- trigonal HgZn₂SeTe₂ (space group P3m1), biaxially strained by -3.6% in the (0001) plane: r²SCAN volume 27.3 Å³ per atom
- monoclinic Ga₅P₂As₂Sb (space group Cm), biaxially strained by +2% in the (001) plane: PBEsol volume 23.2 Å³ per atom
- monoclinic Sc₃Y₂AlN₆ (space group Cm): SevenNet-l3i5+D3(BJ) (machine-learned potential) volume 11.9 Å³ per atom
- monoclinic ZrTi₂CrC₄ (space group C2/m), biaxially strained by -0.5% in the (001) plane: PBEsol volume 10.1 Å³ per atom
- cubic AgCu₂In (space group F4̄3m): PBE volume 16.1 Å³ per atom
- rhombohedral MgZnSn₂O₆ (space group R3), biaxially strained by +3.6% in the (0001) plane: PBEsol volume 11.9 Å³ per atom
- YZnSn (space group Ima2): AM05 volume 22.1 Å³ per atom
- matlockite-type BaFBr, under uniaxial strain of -2.4% in the [110] direction: PBE volume 25.9 Å³ per atom [experimental value: unstrained BaFBr (P4/nmm): volume = 25.20 Å³/atom (diffraction)]
- monoclinic Si₂CGe (space group Pm), biaxially strained by -1.5% in the (001) plane: PET-MAD-S 1.6 (machine-learned potential) volume 14.5 Å³ per atom
- tetragonal Ba₂CdTeS₆ (space group I4/m): LDA volume 25.4 Å³ per atom
- BiRuO3 (space group R3c): r²SCAN volume 12.1 Å³ per atom
- monoclinic TaNbO₅ (space group C2/m), under uniaxial strain of -1.2% in the [010] direction: r²SCAN volume 13.7 Å³ per atom